First-principles data

In experiments on unstrained Se (grey (trigonal), P3121), the band gap is 1.8 eV. According to PBE+D3(BJ), Se (P3121) (+1% uniaxial strain along [0001]) has a computed band-gap energy of 0.37 eV. According to DFT-HSE06, AlB3As4 (P-43m) (-4.5% biaxial strain in the (001) plane) (remark: doubtful: it includes the strain energy of another functional's geometry) has an energy difference ΔE with respect to the unstrained lattice of 63.80 meV/atom. At the SevenNet-0 (machine-learned potential) level, Ir$_{3}$Cd$_{3}$AlAs (Pmm2) (remark: doubtful: it relaxed to a cell whose proportions differ from the given one's by over 8%; without LO-TO splitting) shows a highest-frequency Γ mode without LO–TO splitting of 350 cm^-1. At the DFT-PBEsol level, InGa$_{3}$AlP$_{5}$ (R3m) ((0001) plane strained biaxially by +2.25%) shows a lowest zone-center optical phonon frequency (negative if imaginary) of 47.59 cm^-1. At the DFT (LDA) level, ordered InSe$_{0.5}$S$_{0.5}$ (R3m) (remark: without LO-TO splitting) shows a highest-frequency Γ mode without LO–TO splitting of 271 cm^-1. According to DFT-PBEsol, CuAu-type In$_{0.5}$Ga$_{0.5}$As (pressurized to 1.5 GPa) has an a of 4.115 Å, a lattice parameter c of 5.860 Å, a density of 5.595 g/cm³, an average nearest-neighbor distance of 2.494 Å, a shortest center-to-vertex distance in the As coordination polyhedron of 2.460 Å and a longest As–neighbour distance in the first coordination sphere of 2.596 Å. According to TPSS, La$_{2}$LuAlO$_{6}$ (C2/m) (-0.8% uniaxial strain parallel to [001]) has a computed band-gap energy of 3.93 eV. In the lab, GdTiGe (I4/mmm) shows a saturation moment per atom of 2.333 μB (polycrystal, 10 K, saturation magnetisation). According to DFT-r2SCAN, CeScSi-type GdTiGe has a total magnetic moment per atom of 3.00 Bohr magnetons per atom. According to DFT-PBEsol, MgCd$_{2}$Cu$_{2}$HgO$_{6}$ (Cm) has a total magnetic moment per atom of 0.15 Bohr magnetons per atom. According to DFT-PBEsol, AgCu$_{2}$Al (F-43m) has a formation energy of -0.08 eV per atom. According to r²SCAN0, ordered Ga$_{0.5}$Al$_{0.5}$N (P3m1) has a computed lowest direct band-gap energy E$_{dir}$ of 4.886 eV. According to AM05, Re$_{2}$AlB$_{2}$ (Cmmm) has an average DOS within approximately ±0.2 eV of the Fermi level of 0.306 states/eV per atom. When unstrained GaN (cubic, F-43m) is measured, the band gap is 3.23 eV (300 K). According to DFT-PBE, zinc-blende gallium(III) nitride (+1.5% uniaxial strain parallel to [001]) has a computed lowest direct band-gap energy E$_{dir}$ of 1.480 eV. When BaZr0.5Sn0.5O3 (alloy, Pm-3m) is measured, the band gap is 4.2 eV (UV-vis diffuse reflectance at room temperature). At the DFT-r2SCAN level, Ba$_{2}$ZrSnO$_{6}$ (P4/mmm) shows a computed band-gap energy of 2.49 eV. According to DFT-PBE, Y$_{3}$Sc$_{4}$InN$_{8}$ (Pm) (pressurized to 1.5 GPa) has a longest Sc–neighbour distance in the first coordination sphere of 2.434 Å and a volumetric strain of -0.854 %. According to DFT-PBEsol, NaBiTi2O6 (C2/m) has a minimum pair distance r$_{min}$ around Bi sites of 2.301 Å. According to DFT-PBEsol, MnFeNiO$_{4}$ (Imma) (pressurized to 2.5 GPa) has a computed band-gap energy of 0.00 eV. At the r²SCAN+D3(BJ) level, Sn3S4Se2 (Cm) (-2.25% biaxial strain in the (001) plane) (remark: doubtful) shows a conduction-band effective mass of 0.39 m_e. At the RPBE level, Zr2Al3C4 (P63/mmc) (+2% uniaxial strain along [11-20]) shows a computed band-gap energy of 0.00 eV. At the DFT-PBEsol level, ordered Sc$_{0.8}$Ga$_{0.2}$N (C2/m) shows a hole effective mass (harmonic mean over directions) of 0.432 m_e, a G$_{VRH}$ of 139.7 GPa, a modulus of elasticity (Hill average) of 343.7 GPa, a Poisson's ratio (Voigt–Reuss–Hill average) of 0.231 and a polycrystalline longitudinal elastic wave velocity v$_{l}$ of 9.023 km/s. At the DFT-HSE06 level, Cd₂SeSO₈ (Amm2, orthorhombic) shows a computed lowest direct band-gap energy E$_{dir}$ of 4.470 eV. According to DFT-r2SCAN, Al$_{2}$B$_{2}$N$_{3}$As (Pmm2) has an average DOS within approximately ±0.2 eV of the Fermi level of 0.203 states/eV per atom. At the HSEsol level, ordered Sc$_{0.5}$In$_{0.5}$N (P4/mmm) (pressurized to 1.5 GPa) shows a computed lowest direct band-gap energy E$_{dir}$ of 1.778 eV. At the DFT-PBE level, BiPd (Pm-3m) shows an average DOS within approximately ±0.2 eV of the Fermi level of 0.404 states/eV per atom, a Fermi-surface average of v$_{F}$ of 9.932 10⁵ m/s and a ΔE relative to Cmc21 of 58.26 meV/atom.